Calculated properties

Formula	Space group	Case	Theory	Remark	Result	expt.
Ba2LuRuO6	Fm-3m	started as Fm-3m	HSE12	-	largest spin moment on one atom 2.194 μB	ordered moment 2.43 μB (powder, for Ru, 5 K, elastic neutron scattering)
La3FeAl2O9	Cmmm	+0.8% uniaxial strain along [010]	r²SCAN	-	largest spin moment on one atom 4.125 μB; energy relative to the unstrained cell 0.648 meV/atom; uniaxial stress, positive in tension 2.543 GPa	-
CoMoO₆Te	P2₁2₁2	-	HSE06	not the ground state	largest spin moment on one atom 2.705 μB	ordered moment 3.59 μB (for Co, 2 K, powder neutron diffraction)
Ag2AlFeCl6I2	P1	spins alternating (010) planes	HLE17	-	largest spin moment on one atom 3.723 μB	-
Gd₃O₃Sb	C2/m	at a pressure of 5 GPa	HISS	not the ground state	largest spin moment on one atom 6.923 μB	-
F₂NiO₆Te₂	P-3	lattice fixed to that of PtTe₂O₆F₂	rev-vdW-DF2	-	largest spin moment on one atom 1.491 μB	-
Li2MnCl4	I-4	-	r²SCAN	-	largest spin moment on one atom 4.472 μB	-
MnSb4Se7	C2/m	spins 120° spiral	LDA	-	largest spin moment on one atom 4.262 μB	-
RbSmO2	R-3m	+0.75% uniaxial strain along [0001]	HSE06	-	largest spin moment on one atom 5.004 μB	-
KMoBr6	R-3m	on the lattice of RbMoBr6	HSEsol	-	largest spin moment on one atom 0.927 μB	-
KRbNaHoF6	F-43m	-	B3LYP	-	largest spin moment on one atom 3.921 μB	-
Sc6IrCo5	Cmmm	+4.5% uniaxial strain along [001]	HSE12s	doubtful	largest spin moment on one atom 1.613 μB	-